Computed values

NiAu2Ba in R-3m, rhombohedral by DFT-PBEsol → elastic Debye temperature θ_D 185.8 K
Sn5PbTe6 in C2/m, monoclinic by DFT (LDA) (remark: doubtful: it includes the strain energy of another functional's geometry) → E_f -0.28 eV/atom
In4IrCoSr2 in Amm2, orthorhombic by PET-OMat-S (machine-learned potential) → isotropic aggregate V_S 1.741 km s⁻¹, elastic Debye temperature θ_D 199.2 K
ordered CdS0.8Se0.2 in R3m, rhombohedral, under 6 GPa pressure by DFT-PBEsol (remark: without LO-TO splitting) → highest-frequency Γ mode without LO–TO splitting 328 cm-1
MoTi4HfN6 in P4/mmm, tetragonal by PET-OMAD-S (machine-learned potential) → V/N 9.8 Å^3/atom
SnAl2GaCo4 in Pmmm, orthorhombic by DFT-r2SCAN → average distance from Sn to its 8 nearest neighbors 2.567 angstrom
MgPt6Si in P4/mmm by OFR2 → near-Fermi-level density of states (DOS, window half-width ≈ 0.2 eV) 0.622 states/eV per atom
NaBiW2O8 in I-4 by DD-r²SCANH+SOC → calculated E_g 4.46 eV; vs measured: NaBiW2O8 (alloy, I41/a): band gap 3.6 eV (10 K, optical transmission)
PdTe2 in Pnnm, on the lattice of NiTe2 by DFT-r2SCAN → lowest zone-center optical phonon frequency (negative if imaginary) 14.13 cm-1
Na2LiNb3O6 in Cm by r²SCAN+D3(BJ)-ATM (remark: doubtful) → effective mass of electrons 1.31 m0
Ga2InNaS4 in I4/m, tetragonal by HISS → calculated E_g 2.21 eV
Fe2MnTi3 in P4/mmm, tetragonal by DFT-PBEsol (remark: without LO-TO splitting) → highest-frequency Γ mode without LO–TO splitting 370 cm-1
aluminium nitride (AlN) in F-43m, cubic, uniaxial strain ε = -1% along [111] by DFT-HSE06 → calculated E_g 4.58 eV; vs measured: unstrained AlN (zincblende, F-43m): band gap 5.4 eV (0 K)
ordered Mg1.5Hg0.5IrCu3 in R3m, rhombohedral by DFT-PBEsol → near-Fermi-level density of states (DOS, window half-width ≈ 0.4 eV) 0.433 states/eV per atom, G_VRH 51.93 GPa, polycrystalline Young's modulus (Hill) 138.4 GPa, highest zone-center phonon frequency of the computed cell 323.6 cm-1, Mg2IrCu3–Hg2IrCu3 mixing energy (R-3m endmembers as reference) -22.71 meV/atom, ν_H 0.333
ordered Mg1.5Zn0.5ScAu in P-4m2, tetragonal by DFT-PBEsol → elastic constant C33 101.0 GPa, elastic constant C44 65.96 GPa, ν_H 0.298, longitudinal sound velocity v_l (polycrystalline) 4.314 km s⁻¹, isotropic aggregate V_S 2.314 km s⁻¹, elastic Debye temperature θ_D 292.4 K
ordered SrZn0.5Cd0.5OS in Cm, monoclinic by DD-r²SCANH → calculated direct band gap 4.133 eV
AuCu2Ir6Ta3 in Immm, orthorhombic by MACE-MPA-0 (machine-learned potential) → isotropic aggregate V_S 2.412 km s⁻¹, elastic Debye temperature θ_D 326.3 K
VWZrN2 in Cc, monoclinic by SG4 → E_f -0.97 eV/atom
ordered Sn0.6Si0.1Ge0.3 in R3m, rhombohedral by HISS → calculated E_g 0.15 eV
PbZnSe2 in Cm by PET-OMAD-S (machine-learned potential) → lowest zone-center optical phonon frequency (negative if imaginary) 32.10 cm-1
CuCsTe in P63/mmc, hexagonal by DFT-PBEsol (remark: doubtful) → ⟨ε_∞⟩ 8.533, average lattice thermal conductivity at 300 K 2.011 W/m·K, lattice thermal conductivity κ_⊥ (normal to c) at 300 K 2.403 W/m·K, lattice thermal conductivity in the c direction at 300 K 1.226 W/m·K, average lattice thermal conductivity of the isotopically pure crystal at 300 K 2.022 W/m·K, mean long-wavelength refractive index 2.921
S in P42/mnm by r²SCAN+D3(BJ) → density 2.353 g/cm^3, average distance from each atom to its closest neighbor 1.885 angstrom, a 5.495 angstrom, d_avg (S site to first-shell neighbours) 1.885 angstrom; vs measured: S (rhombic α, Fddd): density 2.07 g/cm³ (293 K)
silyl bromide (SiH3Br) in Cmc21, orthorhombic, under 4 GPa pressure by DFT (LDA) → V/N 12.3 Å^3/atom
ordered ScIn0.5Ga0.5S3 in Pm, monoclinic by HSE06+D3 → density 3.236 g/cm^3, average distance from each atom to its closest neighbor 2.388 angstrom, a 6.330 angstrom, cell parameter along the b axis 3.768 angstrom, c 10.14 angstrom, angle β between the conventional lattice vectors a and c 97.79 °